Simulation summary

1. monoclinic AgHg2InTe3Se (Cm, monoclinic): LC-ωPBE average volume per atom 31.4 Å³ per atom
2. KNaMgZnP2 (Pmm2): GGA-PBEsol average volume per atom 21.6 Å³ per atom
3. RaAuSeF (P4/nmm): HSE12s average volume per atom 23.5 Å³ per atom
4. trigonal Sb2AlP2As (P-3m1, trigonal): r²SCAN average volume per atom 20.8 Å³ per atom
5. orthorhombic Cu2SiS2Se (Imm2, orthorhombic): GGA-PBEsol average volume per atom 18.2 Å³ per atom
6. c-BP, -3.6% biaxial strain in the (111) plane: SOGGA average volume per atom 10.8 Å³ per atom [experiment: unstrained BP (F-43m): volume = 11.77 Å³/atom (diffraction)]
7. monoclinic Cd2MnI5Cl (Cm, monoclinic): r2SCAN+rVV10 average volume per atom 33.7 Å³ per atom
8. orthorhombic Cd4SSe3 (Pmn2_1, orthorhombic), at 6 GPa: GGA-PBEsol average volume per atom 24.9 Å³ per atom
9. orthorhombic Li2MgCdBiSb (Pmm2, orthorhombic): LDA average volume per atom 24.3 Å³ per atom
10. trigonal CsKRb2Te2 (P-3m1, trigonal): PET-OMAD-S+D3(BJ) (machine-learned potential) average volume per atom 37.7 Å³ per atom
11. rhombohedral Rb4STe (R-3m, rhombohedral): PET-OMat-S (machine-learned potential) average volume per atom 46.3 Å³ per atom
12. 3R-NbS2 (R3m, rhombohedral): HSE06+D3(BJ) average volume per atom 18.0 Å³ per atom